First-principles data

hexagonal In2GaAlO6 (P-6m2), +1.5% isotropic strain within the (11-20) plane | GGA-PBE | a-axis length 3.355 angstrom | unit-cell edge length c 12.30 angstrom | density 5.931 g/cm³ | average nearest-neighbor distance 1.997 angstrom | shortest In–neighbor distance in the first coordination shell 2.211 angstrom | longest In bond length in the first coordination shell 2.235 angstrom
hexagonal TaMo3As4 (P-6m2), uniaxially strained by +2% along [0001] | GGA-PBEsol | density of states within about 0.2 eV of the Fermi energy 0.385 states/eV per atom | energy relative to the unstrained structure 5.482 meV/atom | longitudinal stress in uniaxial tension (+) or compression (−) 5.305 GPa
Zn2TeS (P4/mmm) | MACE-MPA-0 (machine-learned potential) | volume 20.4 Å^3/atom
Ni (Im-3m) | MS2 | density of states within about 0.2 eV of the Fermi energy 0.824 states/eV per atom | Fermi velocity averaged over the Fermi surface 5.187 10⁵ m/s | near-EF spin polarization -56.86 % | largest on-site spin moment 0.669 μB [expt.: Ni (Fm-3m): ordered moment = 0.6 μB (for Ni, reduced to saturation at 0 K)]
rock salt strontium sulphide (Fm-3m), external pressure of 1.5 GPa | r²SCAN | calculated minimum direct band gap 3.331 eV [expt.: SrS (NaCl structure, Fm-3m) at ambient pressure: smallest direct gap = 4.83 eV (2 K, at X)]
trigonal RhCu2 (P-3m1) | GGA-PBEsol | density of states within about 0.2 eV of the Fermi energy 0.822 states/eV per atom
trigonal Cd3Se2Te (P3m1), (0001) biaxial strain, ε∥ = +3%, ε⊥ = 0 | r²SCAN | min. optical phonon freq. at Γ (imag. as negative) 30.66 cm-1
orthorhombic TiTaCu2 (Pmm2) | EAM (force field) (remark: doubtful: it relaxed to a cell whose proportions differ from the given one's by over 8%; without LO-TO splitting) | highest optical phonon frequency at Γ 265 cm-1
cubic titanium (Im-3m) | PET-MAD-S 1.6 (machine-learned potential) | volume 17.3 Å^3/atom [expt.: volume = 17.68 Å³/atom (298 K, diffraction)]
α-tin (Fd-3m) | MACE-MPA-0 (machine-learned potential) (remark: without LO-TO splitting) | highest optical phonon frequency at Γ 158 cm-1 [expt.: Sn (diamond cubic (alpha-Sn), Fd-3m): highest zone-centre phonon = 198 cm⁻¹ (film, 300 K, Raman spectroscopy)]
CdI2-type tin(IV) selenide, uniaxially strained by -1% along [1-100] | PBE+D3(BJ) | a-axis length 3.814 angstrom | unit-cell edge length c 6.034 angstrom | density 6.005 g/cm³ | average nearest-neighbor distance 2.719 angstrom | shortest Sn–neighbor distance in the first coordination shell 2.719 angstrom | longest Sn bond length in the first coordination shell 2.731 angstrom [expt.: unstrained SnSe2 (hexagonal layered, P-3m1): a = 3.81, c = 6.133 Å (powder X-ray diffraction); unstrained SnSe2 (trigonal, P-3m1): density = 6.01 g/cm³]
CdSn3O4, sheet, +2% uniaxial strain in its plane, at right angles to a shortest lattice vector | LDA | calculated minimum direct band gap 1.776 eV
InSbSeTe2, sheet | GGA-PBE (remark: doubtful) | E_vac − E_VBM 5.38 eV
monoclinic Sr2HfSnO6 (C2/m) | LDA | volume 13.1 Å^3/atom
monoclinic LaScTa2O8 (Cm) | GGA-PBEsol | a-axis length 14.96 angstrom | lattice constant b 3.892 angstrom | unit-cell edge length c 5.487 angstrom | density 7.019 g/cm³ | average nearest-neighbor distance 1.981 angstrom | cell angle beta (conventional cell) 93.92 °
tetragonal CaZnO2 (P-4m2), (001) biaxial strain, ε∥ = +1.5%, ε⊥ = 0 | GGA-PBE | calculated minimum direct band gap 1.798 eV